V7Ni in I4/mmm
functional: MACE-MPA-0 (machine-learned potential)
elastic constant C44: 47.63 GPa
Poisson's ratio (Hill average): 0.380
longitudinal speed of sound in a polycrystal: 6.331 km/s
transverse speed of sound in a polycrystal: 2.783 km/s
elastic Debye temperature: 397.4 K

Fr4K2ICl5 in P-3m1, P = 2 GPa
functional: HSE06
electron effective mass: 0.40 electron masses

HfPd4Zn in F-43m
functional: LDA
remark: doubtful: it includes the strain energy of another functional's geometry
formation energy: -0.38 eV per atom

InSbSe4 in C2/m
functional: rev-vdW-DF2
remark: doubtful: it includes the strain energy of another functional's geometry
formation energy: -0.20 eV per atom

Mg5Y in P4/mmm
functional: MACE-MPA-0 (machine-learned potential)
volume: 24.5 Å³ per atom

CaCoNiSi2 in I-4m2
functional: r²SCAN
shear modulus (Hill average): 68.67 GPa
Young's modulus (Hill average): 172.0 GPa
elastic constant C11: 207.1 GPa
elastic constant C12: 53.10 GPa
elastic constant C13: 84.62 GPa
elastic constant C33: 181.4 GPa

Sr4Sn3O10 in I4/mmm, +2.4% biaxial strain in the (100) plane
functional: r²SCAN+rVV10
electron effective mass: 0.30 electron masses

SbSe2 in C2/m, -2% biaxial strain in the (001) plane
functional: rVV10
hole mass (harmonic mean over directions): 0.232 m_e
energy relative to the unstrained cell: 6.163 meV/atom
mean in-plane stress, positive in tension: -1.703 GPa

Nb3Pd in Pm-3n
functional: SevenNet-0 (machine-learned potential)
lowest optical phonon at the zone centre (negative if imaginary): 87.77 cm⁻¹

LaCu3As2 in P-3m1
functional: r²SCAN
volume: 17.4 Å³ per atom

Ac2HfN2O2 in I4/mmm
functional: PBEsol
elastic constant C33: 298.6 GPa
elastic constant C44: 63.65 GPa
median energy of the optical transitions: 6.100 eV
Poisson's ratio (Hill average): 0.278
longitudinal speed of sound in a polycrystal: 5.131 km/s
transverse speed of sound in a polycrystal: 2.845 km/s

TiPt8 in I4/mmm, -1% [110] uniaxial strain
functional: PET-MAD-S 1.6 (machine-learned potential)
volume: 15.2 Å³ per atom
measured: unstrained TiPt8 (I4/mmm): volume = 14.96 Å³/atom (diffraction)

CoCu3 in Cmmm
functional: PET-OMat-S (machine-learned potential)
remark: without LO-TO splitting
highest zone-center phonon: 265 cm⁻¹

Hf5Al in P-62m
functional: PBEsol
volume: 20.5 Å³ per atom

BaLa2Ir in R-3m, +1% (0001) biaxial strain
functional: PBEsol
remark: doubtful
mean Fermi velocity: 2.942 10⁵ m/s

Lu3Cu3SeS5 in P31m
functional: PET-OMat-S (machine-learned potential)
elastic constant C44: 29.00 GPa
Poisson's ratio (Hill average): 0.300
longitudinal speed of sound in a polycrystal: 4.371 km/s
transverse speed of sound in a polycrystal: 2.334 km/s
elastic Debye temperature: 285.6 K

GaAlBP3 in Cm
functional: PBEsol
hole mass (harmonic mean over directions): 0.283 m_e
shear modulus (Hill average): 66.23 GPa
Young's modulus (Hill average): 163.9 GPa
Poisson's ratio (Hill average): 0.237
Vickers hardness (empirical estimate): 10.00 GPa

rubidium hexafluoroiridate(V) in R-3m
functional: SevenNet-0 (machine-learned potential)
elastic constant C44: 1.30 GPa
Poisson's ratio (Hill average): 0.394

ordered Hf0.5Ti0.5Te2 in P2/c
functional: r²SCAN
theoretical band gap: 0.00 eV

Pb4Sn2SeTe5 in P3m1
functional: LDA
theoretical band gap: 0.25 eV

ordered Sc0.875Al0.125N in Imm2, P = 8 GPa
functional: PBEsol
volume: 12.3 Å³ per atom

Mn2FeCo4Ni5 in Pmm2, +3% biaxial strain in the (001) plane
functional: MEAM (force field)
energy relative to the unstrained cell: 13.88 meV/atom
mean in-plane stress, positive in tension: 6.263 GPa

V2Os in P-3m1
functional: r²SCAN
formation energy: -0.38 eV per atom

LiCrO2 in C2/m, -0.75% biaxial strain in the (001) plane
functional: PBEsol
volume: 8.4 Å³ per atom
measured: unstrained LiCrO2 (R-3m): volume = 8.76 Å³/atom (diffraction)